Computed values

PBE predicts that MnCo$_2$Ge$_2$ in #139 has a site magnetic moment (max.) of 3.94 μB, a magnetization of 0.64 T, a magnitude of the spin polarisation P at the Fermi energy of 11 % and a FM stabilisation energy against the most favourable competing order of 30 meV per magnetic atom.
r²SCAN+U predicts that schafarzikite-type NiSb$_2$O$_4$ has a site magnetic moment (max.) of 1.70 μB, a magnetization of 0.00 T and a FM stabilisation energy against the most favourable competing order of -6 meV per magnetic atom.
r²SCAN+U predicts that Sr$_3$LaFe$_4$O$_{12}$ in #167 has a site magnetic moment (max.) of 3.63 μB, a magnetization of 0.85 T, a magnitude of the spin polarisation P at the Fermi energy of 100 % and a FM stabilisation energy against the most favourable competing order of 59 meV per magnetic atom.
r²SCAN+U gives NaFeAsO4 in P1 a site magnetic moment (max.) of 3.46 μB, a magnetization of 0.00 T and a FM stabilisation energy against the most favourable competing order of -6 meV per magnetic atom.
When BiCoO3 (P4mm) is measured, the ordered moment is 2.93 μB (tetragonal, for Co, 300 K). r²SCAN+U+rVV10 predicts that tetragonal bismuth cobaltate has a site magnetic moment (max.) of 2.73 μB, a magnetization of 0.00 T and a FM stabilisation energy against the most favourable competing order of -154 meV per magnetic atom.
r²SCAN predicts that Mn$_6$FeIrGe in #31 has a site magnetic moment (max.) of 3.67 μB, a magnetization of 0.00 T, a magnitude of the spin polarisation P at the Fermi energy of 0.0 % and a FM stabilisation energy against the most favourable competing order of -188 meV per magnetic atom.
PBE predicts that Heusler Ru$_2$VSi has a site magnetic moment (max.) of 0.82 μB, a magnetization of 0.00 T, a magnitude of the spin polarisation P at the Fermi energy of 0.0 % and a FM stabilisation energy against the most favourable competing order of -10 meV per magnetic atom.
r²SCAN predicts that LaMnPb in #129 has a site magnetic moment (max.) of 4.26 μB, a magnetization of 0.00 T, a magnitude of the spin polarisation P at the Fermi energy of 0.0 % and a FM stabilisation energy against the most favourable competing order of -110 meV per magnetic atom.
r²SCAN predicts that La$_2$MnSi$_2$H$_2$ in #63 has a site magnetic moment (max.) of 3.65 μB, a magnetization of 0.00 T, a magnitude of the spin polarisation P at the Fermi energy of 0.0 % and a FM stabilisation energy against the most favourable competing order of -256 meV per magnetic atom.
In the lab, CaCuO2 (P4/mmm) shows an ordered moment of 0.51 μB (for Cu). HSE06 gives infinite-layer CaCuO$_2$ a site magnetic moment (max.) of 0.65 μB and a magnetization of 0.00 T.
In the lab, YbAs (Fm-3m) shows an ordered moment of 0.82 μB (for Yb). r²SCAN predicts that YbAs in Fm-3m has a site magnetic moment (max.) of 0.47 μB, a magnetization of 0.00 T, a magnitude of the spin polarisation P at the Fermi energy of 0.0 % and a FM stabilisation energy against the most favourable competing order of -21 meV per magnetic atom.
PBEsol predicts that CuV2S4 in F-43m has a site magnetic moment (max.) of 0.32 μB, a magnetization of 0.00 T and a magnitude of the spin polarisation P at the Fermi energy of 0.0 %.
r²SCAN predicts that Li$_2$Mn$_2$Hg$_{13}$O$_3$ in #12 has a site magnetic moment (max.) of 3.97 μB, a magnetization of 0.00 T, a magnitude of the spin polarisation P at the Fermi energy of 0.0 % and a FM stabilisation energy against the most favourable competing order of -44 meV per magnetic atom.
In experiments on LaVO3 (distorted perovskite, Pnma), the ordered moment is 1.3 μB (for V, neutron scattering). PBE+U gives LaVO$_3$ (lanthanum vanadium trioxide) in #166 (remark: the magnetic order is undecided) a site magnetic moment (max.) of 1.40 μB and a magnetization of 0.00 T.
PBE gives TiMnCo$_2$Sb$_2$ in #122 a site magnetic moment (max.) of 3.30 μB, a magnetization of 0.35 T, a magnitude of the spin polarisation P at the Fermi energy of 100 % and a FM stabilisation energy against the most favourable competing order of 62 meV per magnetic atom.
r²SCAN predicts that BaLaF$_4$ in #123 has a site magnetic moment (max.) of 0.09 μB, a magnetization of 0.09 T, a magnitude of the spin polarisation P at the Fermi energy of 21 % and a FM stabilisation energy against the most favourable competing order of 90 meV per magnetic atom.
r²SCAN predicts that Eu2RhSi3 in C2221 has a site magnetic moment (max.) of 6.68 μB, a magnetization of 0.00 T, a magnitude of the spin polarisation P at the Fermi energy of 0.0 % and a FM stabilisation energy against the most favourable competing order of -7 meV per magnetic atom.
r²SCAN+U gives CoFeF$_6$ in #14 a site magnetic moment (max.) of 4.08 μB, a magnetization of 0.00 T and a FM stabilisation energy against the most favourable competing order of -136 meV per magnetic atom.
PBEsol predicts that V$_3$WMn$_8$Al$_2$Si$_2$ in #123 has a site magnetic moment (max.) of 0.75 μB, a magnetization of 0.30 T and a magnitude of the spin polarisation P at the Fermi energy of 74 %.
r²SCAN predicts that LiIrO3 in C2/c has a site magnetic moment (max.) of 0.76 μB, a magnetization of 0.00 T and a FM stabilisation energy against the most favourable competing order of -9.4 meV per magnetic atom.
As measured, WFeB (Pnma) has an ordered moment of 0.8 μB (for Fe, 8 K, neutron powder diffraction). r²SCAN gives WFeB in #189 a site magnetic moment (max.) of 1.81 μB, a magnetization of 0.00 T, a magnitude of the spin polarisation P at the Fermi energy of 0.0 % and a FM stabilisation energy against the most favourable competing order of -40 meV per magnetic atom.
r²SCAN predicts that U$_9$C$_3$P$_2$S$_4$ in #157 (remark: the magnetic order is undecided) has a site magnetic moment (max.) of 2.09 μB, a magnetization of 0.23 T, a magnitude of the spin polarisation P at the Fermi energy of 10 % and a FM stabilisation energy against the most favourable competing order of -17 meV per magnetic atom.
PBEsol gives Sc$_5$ZnSb$_3$ in #193 (remark: the magnetic order is undecided) a site magnetic moment (max.) of 0.17 μB, a magnetization of 0.04 T, a magnitude of the spin polarisation P at the Fermi energy of 3 % and a FM stabilisation energy against the most favourable competing order of 1 meV per magnetic atom.
r²SCAN predicts that RbTiF3 in Pm-3m has a site magnetic moment (max.) of 1.38 μB and a magnetization of 0.00 T.
r²SCAN predicts that BaZnAl in #187 has a site magnetic moment (max.) of 0.05 μB, a magnetization of 0.02 T, a magnitude of the spin polarisation P at the Fermi energy of 37 % and a FM stabilisation energy against the most favourable competing order of 3 meV per magnetic atom.
r²SCAN+rVV10 gives CuCl$_4$ in #2 a site magnetic moment (max.) of 0.55 μB, a magnetization of 0.00 T and a FM stabilisation energy against the most favourable competing order of -3 meV per magnetic atom.
r²SCAN gives CsGdO$_2$ in #194 a site magnetic moment (max.) of 6.87 μB, a magnetization of 0.00 T and a FM stabilisation energy against the most favourable competing order of -4 meV per magnetic atom.
PBE gives Gd$_2$MnO$_6$ in #121 a site magnetic moment (max.) of 6.80 μB, a magnetization of 0.00 T, a magnitude of the spin polarisation P at the Fermi energy of 0.0 % and a FM stabilisation energy against the most favourable competing order of -12 meV per magnetic atom.
r²SCAN gives EuPd$_2$AuP in #129 a site magnetic moment (max.) of 6.77 μB, a magnetization of 0.85 T, a magnitude of the spin polarisation P at the Fermi energy of 44 % and a FM stabilisation energy against the most favourable competing order of 5 meV per magnetic atom.
r²SCAN gives Mn$_4$Pd$_5$Sn$_4$ in #115 a site magnetic moment (max.) of 4.15 μB, a magnetization of 0.79 T, a magnitude of the spin polarisation P at the Fermi energy of 12 % and a FM stabilisation energy against the most favourable competing order of 8 meV per magnetic atom.
r²SCAN gives EuIr$_2$ in #194 a site magnetic moment (max.) of 6.66 μB, a magnetization of 1.38 T, a magnitude of the spin polarisation P at the Fermi energy of 62 % and a FM stabilisation energy against the most favourable competing order of 30 meV per magnetic atom.
r²SCAN+U+rVV10 gives CrTi$_3$O$_6$ in #206 a site magnetic moment (max.) of 2.53 μB, a magnetization of 0.65 T and a FM stabilisation energy against the most favourable competing order of 8.6 meV per magnetic atom.